DFT results

formula, symmetry, case, measured, method, remark, result
FeSi-type ZrSb, -, -, -, r²SCAN+rVV10, -, net spin moment 0.0 μB/atom
GaAlAsP, Cc, temperature: 300, -, DFT-r2SCAN, -, κL along c at 300 K (r2SCAN-BTE) 34.04 W m-1 K-1
Ag3YO4, Pm-3n, -, -, "Meep, on r²SCAN", -, wire-grid polarisation extinction ratio for 248 nm light 24.6 dB; WGP transmittance at 248 nm 47 %
In4AgBa, Cmcm, -, -, DFT-r2SCAN, -, ρ 7.16 g/cc; formation energy with respect to competing phases 56 meV/atom; crystal binding energy relative to isolated atoms 2.79 eV/atom; DOS at the Fermi level 0.32 per eV per atom
AlV6Ge(111) surface, Pm-3, -, -, DFT-r2SCAN, -, work function 3.9 eV
Nb8SrO14(110) surface, Pbam, -, -, DFT-r2SCAN, may be polar, γ_surf 1.4 J/m^2
BaSiN2, Cmce, -, "band gap = 4.1 eV (powder, diffuse reflectance)", DFT-HSE06, -, theoretical VBM–CBM gap 4.2 eV
Rh2Mo(013) surface, Pnma, -, -, DFT-r2SCAN, -, work function 4.5 eV
Ga2Au3Pt, Cmc21, -, -, "Ziman's formula (on r²SCAN's electron-phonon coupling, with PBEsol's spin-orbit correction)", -, (1/ρ)(dρ/dT) of the phonon-limited resistivity at 300 K in r2SCAN with any SOC correction 0.340 % per K
ZnCrTiP3O12, R3c, -, -, r²SCAN+U, -, bulk elastic modulus 150 GPa
half-Heusler niobium iron antimonide(111) surface, -, spin polarisation off, -, DFT-r2SCAN, may be polar, γ_surf 2.1 J/m^2
Ca2HgCdSe4, I-42m, -, -, DFT-HSE06, -, theoretical Eg^dir 2.16 eV
Ga2Cu2TeSe3, C2, -, -, DFT-r2SCAN, -, E_form -0.5 eV/atom
CuNbO3, R3c, (10-11) surface, -, r²SCAN+U, may be polar, γ_surf 1.2 J/m^2
Ag2InGaS4, I-4, temperature: 300, -, DFT-HSE06, -, "lattice thermal conductivity along the c axis at 300 K (BTE, HSE06) 1.28 W m-1 K-1"
ScMn4Al8, I4/mmm, -, -, DFT-r2SCAN, -, bulk elastic modulus 99 GPa
BiOS, I4/mmm, -, -, DFT-HSE06, -, theoretical VBM–CBM gap 1.1 eV
IrGeAs, Pmn21, -, -, DFT-r2SCAN, -, G 112 GPa; modulus of elasticity in tension 275 GPa
HfGeTe3(001) surface, Pnma, -, -, DFT-r2SCAN, -, IP 4.8 eV
HfAgRbTe3, P21/m, -, -, Boltzmann equation in r²SCAN+rVV10, -, "off-diagonal share of the lattice thermal conductivity at 300 K from r2SCAN Boltzmann transport 10.10 %; highest-to-lowest directional ratio of lattice thermal conductivity κl at 300 K obtained by solving the BTE with r2SCAN force constants 3.44; worst-direction phonon thermal conductivity kph at 300 K (Boltzmann transport, r2SCAN) 0.48 W m-1 K-1; average phonon linewidth-to-frequency ratio at 300 K from the Boltzmann transport equation with r2SCAN 3.78 %; directionally averaged lattice thermal conductivity κL at 300 K from the r2SCAN phonon BTE 1.07 W m-1 K-1; average lattice thermal conductivity at 300 K for a grain size of 20 nm (r2SCAN+rVV10) 0.549 W m-1 K-1"
SnTiS2(01-18) surface, R-3m, -, -, DFT-r2SCAN, -, work function 4.6 eV
V2TbK2RbO8, P-3m1, -, -, r²SCAN+rVV10, -, G 31 GPa; modulus of elasticity in tension 77 GPa
AgIrNd2, P21/m, -, -, "r²SCAN, from the optical spectrum", -, Drude plasma frequency 3.68 eV
Co4MnNb(100) surface, F-43m, -, -, DFT-r2SCAN, -, γ_surf 2.6 J/m^2